| formula | symmetry | system | method | remark | result | experimental value |
|---|---|---|---|---|---|---|
| AgZnAlTe3 | P1 | - | PET-OMAD-S+D3(BJ) (machine-learned potential) | - | average volume per atom 28.3 Å³ per atom | - |
| ordered La₂TiMg₀.₅Zn₀.₅N | I4/mmm, tetragonal | - | MACE-MPA-0 (machine-learned potential) | without LO-TO splitting | ω_max(Γ) 632 cm-1 | - |
| Zn₅NiO₆ | C2/m, monoclinic | [100]–[010] shear strain: +1.5% | HSE06 hybrid DFT | - | mean nearest-neighbour (NN) spacing 2.112 Å; minimum distance from O to its nearest neighbors 2.105 Å; longest O bond length in the first coordination shell 2.164 Å | - |
| NaCl-type ScS | - | - | HSE06 hybrid DFT | - | average volume per atom 17.4 Å³ per atom | volume 17.23 Å³/atom (diffraction) |